In the lab, Ca2MgSi2O7 (P-421m) shows a volume of 12.81 Å³/atom (297 K, diffraction).
Task: estimate the revTPSS result for melilite-type dicalcium magnesium disilicate.
Answer: cell volume per atom 12.9 A^3/atom

Q: What does optB88-vdW give for CdSc2S4 thiospinel?
A: The cell volume per atom is 22.4 A^3/atom.

Experimentally, LiGaSe2 (Pna21) has a volume of 22.98 Å³/atom (diffraction).
Q: What does PBE give for LiGaSe2 (space group Pna21)?
A: The cell volume per atom is 24.2 A^3/atom.

When Cs2AgBiCl6 (Fm-3m) is measured, the volume is 31.43 Å³/atom (293 K, diffraction).
Q: What does LAK give for cesium silver bismuth chloride double perovskite (space group No. 225)?
A: The cell volume per atom is 32.5 A^3/atom.

When ZnS (P63mc) is measured, the volume is 19.81 Å³/atom (diffraction).
Q: What does SCAN give for wurtzite zinc sulphide (space group No. 186)?
A: The cell volume per atom is 19.4 A^3/atom.

Experimentally, Ba2YInSe5 (Cmc21) has a volume of 29.37 Å³/atom (153 K, diffraction).
Q: What does HSEsol give for Ba2YInSe5 (space group No. 36)?
A: The cell volume per atom is 29.1 A^3/atom.

When TiRh3 (Pm-3m) is measured, the volume is 13.96 Å³/atom (diffraction).
Task: estimate the vdW-DF3-opt2 result for TiRh3 (space group No. 221).
Answer: cell volume per atom 13.9 A^3/atom

Experimentally, GeO2 (P42/mnm) has a volume of 9.20 Å³/atom (diffraction).
Task: estimate the r2SCAN+rVV10 result for argutite (germania).
Answer: cell volume per atom 9.2 A^3/atom

Experimentally, YSi2 (P6/mmm) has a volume of 17.71 Å³/atom (diffraction).
Q: What does HSE06+D3 give for YSi2 (space group P6/mmm)?
A: The cell volume per atom is 17.9 A^3/atom.

In the lab, FeBr2 (P-3m1) shows a volume of 25.63 Å³/atom (293 K, diffraction).
Q: What does r2SCAN+U+rVV10 give for FeBr2 (space group P-3m1)?
A: The cell volume per atom is 25.5 A^3/atom.

Task: estimate the LDA result for EuCdGeSe4 (space group No. 40).
Answer: cell volume per atom 25.0 A^3/atom

Experiment gives AuIn2 (Fm-3m) a volume of 22.91 Å³/atom (diffraction).
Q: What does BEEF-vdW give for blue gold (AuIn2)?
A: The cell volume per atom is 26.3 A^3/atom.